- Mg2NiSi2O7 (P-42_1m): DFT (r2SCAN) maximum local spin moment 1.670 Bohr magnetons
- manganese aluminum oxide spinel, -2.4% biaxial strain in (001), no Poisson relaxation: DFT (r2SCAN) maximum local spin moment 4.410 Bohr magnetons, E_strain 17.44 meV per atom, half-trace of the in-plane stress tensor (compression negative) -11.97 GPa [measured: unstrained MnAl2O4 (spinel, Fd-3m): ordered moment 3.7 μB (for Mn, neutron diffraction)]
- Bi2FeAlO6 (R3): DFT (r2SCAN) (remark: not the ground state) maximum local spin moment 4.100 Bohr magnetons
- KNiHf2F11 (C2/m): DFT (r2SCAN) maximum local spin moment 1.800 Bohr magnetons
- VSiO4 (I4_1md): r2SCAN+rVV10 maximum local spin moment 1.026 Bohr magnetons
- R-phase BFO, ε_biax = +2% in the (0001) plane: DFT (PBE) maximum local spin moment 3.718 Bohr magnetons, E_strain 8.280 meV per atom, half-trace of the in-plane stress tensor (compression negative) 5.236 GPa [measured: unstrained BiFeO3 (perovskite, R3c): ordered moment 3.7 μB (for Fe, neutron diffraction)]
- NaMnO2 (P-1), at 4.5 GPa: AM05 maximum local spin moment 3.512 Bohr magnetons [measured: NaMnO2 (P-1) at ambient pressure: ordered moment 2.92 μB (for Mn, neutron powder diffraction)]
- HfVS4 (P-3m1): DFT (LDA) maximum local spin moment 0.969 Bohr magnetons